Calculated properties

In experiments on CaCl2 (Pnnm), the band gap is 10.5 eV (single crystal, XPS and quantum yield). According to HSE06 hybrid DFT, cotunnite-type CaCl2 (Pnma) has a computed min. direct gap of 6.58 eV.
According to HSE06 hybrid DFT, SnGeS2 (No. 160) has a computed min. direct gap of 0.32 eV.
According to HSE06 hybrid DFT, Rb2Be2O3 (No. 199) has a computed min. direct gap of 4.18 eV, a ρ of 3.38 g/cm³ and an energy above the convex hull of competing phases of 74 meV/atom.
According to HSE06 hybrid DFT, AgScP2S6 (P-31c) has a computed min. direct gap of 2.99 eV.
According to r²SCANh, Li4Br3Cl (No. 6) has a computed min. direct gap of 6.38 eV, a ρ of 2.65 g/cm³ and an energy above the convex hull of competing phases of 4 meV/atom.
Experimentally, RbGeCl3 (P21/m) has an optical gap of 3.9 eV (powder, UV-visible absorption edge). At the HSE06 hybrid DFT level, RbGeCl3 (R3c) shows a computed min. direct gap of 3.90 eV.
Experimentally, ZnAl2S4 (wurtzite, P63mc) has a density of 2.727 g/cm³ (prepared at 1100 C, X-ray diffraction). At the r²SCANh level, zinc aluminum sulfide (No. 7) shows a computed min. direct gap of 4.53 eV, a ρ of 2.79 g/cm³ and an energy above the convex hull of competing phases of 7 meV/atom.
As measured, SnO2 (P42/mnm) has a band gap of 3.7 eV (n-type). As measured, SnO2 (tetragonal, hexagonal or orthorhombic) has a density of 6.95 g/cm³. At the HSE06 hybrid DFT level, tin(IV) oxide (No. 44) shows a computed min. direct gap of 2.24 eV, a ρ of 7.00 g/cm³ and an energy above the convex hull of competing phases of 143 meV/atom.